Computed values

With GGA-PBEsol, we obtain for fluorite-type LuH2 (Fm-3m) a cell volume per atom of 10.2 Å^3/atom. Experimentally, it has a volume of 10.62 Å³/atom (diffraction).
With PET-OMat-S (machine-learned potential), we obtain for monoclinic Li5ZrP3 (C2/c) a bulk modulus B0 of 47 GPa.
With GGA-PBEsol, we obtain for trigonal InGaAl4N6 (P3m1) (+0.8% equibiaxial strain in (11-20)) an electron band mass of 0.29 m_e.
With r²SCAN, we obtain for MnPdPtNi9 (P4mm) a magnetization M of 0.89 μB/atom.
Calculations on trigonal ZnHgSSe (P3m1) (under 0.5 GPa) with r²SCAN yield an a-axis lattice constant of 4.075 Å, a lattice parameter c of 6.724 Å, a D_calc of 6.475 g/cm³, a mean nearest-neighbor separation of 2.416 Å, a minimum first-shell coordination distance d_min of Hg of 2.553 Å and a distance from Hg to its farthest first-shell neighbor of 2.635 Å.
Calculations on hexagonal cadmium telluride (CdTe) (P6_422) with RPBE yield a calculated VBM–CBM gap of 0.29 eV. As measured, CdTe (phase not stated) has a band gap of 1.5 eV (unstressed).
Calculations on orthorhombic HfNb3Si4 (Pmm2) with r²SCAN (remark: doubtful: it includes the strain energy of another functional's geometry) yield a formation enthalpy of -0.36 eV/atom.
With GGA-PBE, we obtain for rhombohedral MnZrO3 (R3c) (-1% equibiaxial strain in (0001)) a maximum atom-resolved spin moment of 4.328 μ_B, an energy relative to the unstrained structure of 2.292 meV/atom and a half-trace of the in-plane stress tensor (compression negative) of -2.762 GPa.
Calculations on a two-dimensional structure of SnSSe with LDA (remark: doubtful) yield an ionisation energy of 6.15 eV.
Calculations on cubic PbBrI (F-43m) (under 4 GPa) with HSE yield a calculated min. direct gap of 3.413 eV.
With HSE, we obtain for tetragonal Cd2HfZrO6 (P4/mmm) (under 10 GPa) a calculated VBM–CBM gap of 0.84 eV.
With GGA-PBEsol, we obtain for 4H-silicon carbide (P6_3mc) (+2.4% [1-100] uniaxial strain) an avg. transverse strain εT of -0.342 %.
With GGA-PBEsol, we obtain for trigonal CoCu9Al2 (P-3m1) (under 2.5 GPa) a cell volume per atom of 11.5 Å^3/atom.
With GGA-PBE, we obtain for zinc-blende ZnS (F-43m) (-1.5% equibiaxial strain in (001)) a D_calc of 4.084 g/cm³, a mean nearest-neighbor separation of 2.344 Å, a minimum first-shell coordination distance d_min of S of 2.344 Å, a distance from S to its farthest first-shell neighbor of 2.344 Å and an ε⊥ (normal to the (001) plane) of 1.756 %. Experimentally, unstrained ZnS (α, cubic, F-43m) has a density of 4.09 g/cm³ (293 K).
Calculations on monoclinic GeSiN2O (Cm) (-3% [100] uniaxial strain) with PBE+D3 (remark: doubtful) yield a directionally averaged hole effective mass (harmonic mean) of 3.439 m_e.
Calculations on monoclinic Rb2Fe2Ta4O13 (C2/m) with PBE+U yield a cell volume per atom of 14.9 Å^3/atom.
With HSE, we obtain for hexagonal Ba6CN2Te (P-6m2) a calculated min. direct gap of 0.485 eV.
Calculations on SbBP2 (P-3m1) with LDA (remark: without LO-TO splitting) yield a maximum zone-center phonon frequency (no LO-TO splitting) of 812 cm⁻¹.
Calculations on monoclinic ordered AlP0.875Sb0.125 (Cm) with GGA-PBE yield a formation enthalpy of -0.54 eV/atom.
Calculations on orthorhombic PdPt2Te3 (Cmc2_1) with PET-OMat-S (machine-learned potential) yield a bulk modulus B0 of 95 GPa.
Calculations on ZrHf3O8 (P-4m2) (on the lattice of ZrTi3O8) with GGA-PBE yield an electron band mass of 0.58 m_e.
Calculations on tetragonal BaFBr (P4/nmm) (at the lattice parameters of SrFBr) with GGA-PBEsol yield a mean nearest-neighbor separation of 2.764 Å and a mean distance between the barium site and the 4 closest atoms of 2.557 Å.
Calculations on trigonal SnC5Si2 (P3m1) with GGA-PBE yield a cell volume per atom of 11.1 Å^3/atom.
With SevenNet-l3i5 (machine-learned potential), we obtain for rhombohedral Zn2HfGeO6 (R3) a bulk modulus B0 of 190 GPa.
With r2SCAN+D3(BJ), we obtain for monoclinic titanium tetrabromide (TiBr4) (C2/c) (+1.2% equibiaxial strain in (001)) an a-axis lattice constant of 12.43 Å, a lattice parameter b of 7.630 Å, a lattice parameter c of 6.294 Å, a D_calc of 4.090 g/cm³, a mean nearest-neighbor separation of 2.414 Å and a minimum first-shell coordination distance d_min of Ti of 2.344 Å. When unstrained TiBr4 (β, Pa-3) is measured, the density is 3.37 g/cm³ (298 K).
Calculations on orthorhombic Fe5Co3Ni2 (Cmmm) with EAM (force field) (remark: doubtful: it relaxed to a cell whose proportions differ from the given one's by over 8%) yield a bulk modulus B0 of 163 GPa.
With GGA-PBEsol, we obtain for hexagonal TiMoN2 (P-6m2) (+2% equibiaxial strain in (0001)) an ε⊥ (normal to the (0001) plane) of -0.723 %.
Calculations on K2NiF4-type Cs2AgF4 (I4/mmm) with SevenNet-l3i5 (machine-learned potential) yield a cell volume per atom of 22.1 Å^3/atom. Experiment gives Cs2AgF4 (I4/mmm) a volume of 21.27 Å³/atom (diffraction).
Calculations on Ag2NiSn (Pm) with GGA-PBE yield a cell volume per atom of 17.5 Å^3/atom.
Calculations on a two-dimensional structure of Hf4SnSe10 with GGA-PBEsol yield an ionisation energy of 5.61 eV.
With HSE06@PBE, we obtain for trigonal zirconium molybdate (ZrMo2O8) (P-3m1) (+0.75% equibiaxial strain in (0001)) a calculated VBM–CBM gap of 4.90 eV.
Calculations on trigonal ZrSi3C2Ge2 (P3m1) with PET-MAD-S 1.6 (machine-learned potential) yield an elastic modulus C44 of 19.72 GPa.